## Cs2BiSbTe4 in Pm, 2 + 2 superlattice
rMS-RPBEl results
formation energy: -0.6 eV atom⁻¹

## triclinic FePtCo2Mn4Pd4 in P1, 4 + 4 superlattice
MACE-MPA-0 (machine-learned potential) results
formation energy: 0.0 eV atom⁻¹

## triclinic Ni2AlSiGe2 in P1
PET-OMat-S (machine-learned potential) results
formation energy: -0.3 eV atom⁻¹

## tetragonal LaAg2Al2 in I4/mmm
TM results
N(E) within ~0.4 eV of EF: 0.636 states/eV per atom

## V4C2SnGe in P-6m2, 1 + 1 superlattice
GGA-PBEsol results
polycrystalline shear wave velocity: 3.774 km s⁻¹
elastic Debye temperature θD: 541.4 K

## Sr2La2CoRh in Amm2, 1 + 1 superlattice
r²SCAN results
density ρ: 5.306 g/cm^3
nearest-neighbor distance averaged over all atoms: 3.027 Å
a-axis lattice constant: 4.095 Å
unit cell dimension b: 3.941 Å
c-axis lattice parameter: 23.85 Å
average distance from Co to its 2 nearest neighbors: 2.831 Å

## rhombohedral Pt3Cu2 in R-3m
HSE results
formation energy: -0.1 eV atom⁻¹

## trigonal VSeS in P-3m1, 4 + 4 superlattice
rev-vdW-DF2 results
magnetization M: 0.2 Bohr magnetons per atom

## greenockite (cadmium(II) sulfide)
HSE results
elastic modulus C44: 16.36 GPa
VRH Poisson's ratio: 0.359
vL (polycrystal): 4.249 km s⁻¹
polycrystalline shear wave velocity: 1.994 km s⁻¹
elastic Debye temperature θD: 226.9 K
measured: C44 = 15.04 GPa (wurtzite), Poisson's ratio = 0.364 (isotropic average of measured elastic constants), longitudinal speed of sound = 4.24 km/s (wurtzite), transverse speed of sound = 1.76 km/s, Debye temperature = 210 K (300 K)

## trigonal CdHgSeS in P3m1, 3 + 3 superlattice
GGA-PBEsol results
cell volume per atom: 21 Å3/atom

## orthorhombic PdPbS in Pca21
r²SCAN results
a-axis lattice constant: 6.339 Å
unit cell dimension b: 6.195 Å
c-axis lattice parameter: 6.359 Å
density ρ: 9.195 g/cm^3
nearest-neighbor distance averaged over all atoms: 2.534 Å
average distance from S to its 4 nearest neighbors: 2.531 Å

## trigonal Mg2Ag3Hg in P-3m1
r²SCAN+SOC results
remark: doubtful: it includes the strain energy of another functional's geometry
formation energy: -0.2 eV atom⁻¹

## rhombohedral GeHfO3 in R3m
HSE06+BSE results
RI at 589 nm (incl. excitons): 2.313

## orthorhombic BeCd2SSe2 in Imm2
r²SCAN results
formation energy: -0.8 eV atom⁻¹

## orthorhombic SrCaMgGa7 in Pmm2, 1 + 1 superlattice
GGA-PBEsol results
formation energy: -0.4 eV atom⁻¹

## trigonal Pd2CuNiIn4Bi2 in P3m1, 1 + 1 superlattice
r²SCAN results
formation energy: -0.1 eV atom⁻¹

## hexagonal Sc2InS in P63/mmc
LDA (VWN) results
N(E) within ~0.4 eV of EF: 0.564 states/eV per atom

## rhombohedral Ca4CdSn2 in R-3m
WC results
N(E) within ~0.4 eV of EF: 0.256 states/eV per atom

## tetragonal NbRu2Zn in P4/mmm
r²SCAN results
density ρ: 10.25 g/cm^3
nearest-neighbor distance averaged over all atoms: 2.657 Å
a-axis lattice constant: 3.137 Å
c-axis lattice parameter: 5.930 Å
average distance from Nb to its 8 nearest neighbors: 2.691 Å

## tetragonal BaCaAu6Ga2 in P4mm, 2 + 2 superlattice
vdW-DF-cx results
N(E) within ~0.4 eV of EF: 0.418 states/eV per atom

## monoclinic Cu6TiIn in P21/m, 2 + 2 superlattice
GGA-PBEsol results
N(E) within ~0.4 eV of EF: 0.402 states/eV per atom

## chalcopyrite ZnSnAs2 in I-42d
HSE results
density ρ: 5.445 g/cm^3
nearest-neighbor distance averaged over all atoms: 2.516 Å
a-axis lattice constant: 5.880 Å
c-axis lattice parameter: 11.78 Å
average distance from As to its 4 nearest neighbors: 2.549 Å
measured: density = 5.53 g/cm³ (chalcopyrite, pycnometric), a = 5.851, c = 11.704 Å (chalcopyrite, 298 K)

## Y6PdPtZn4 in Pmmm, 1 + 1 superlattice
PET-OMat-S (machine-learned potential) results
cell volume per atom: 22 Å3/atom

## TaNb3Co2Ni2 in I4mm, 1 + 1 superlattice
r²SCAN+rVV10 results
cell volume per atom: 14 Å3/atom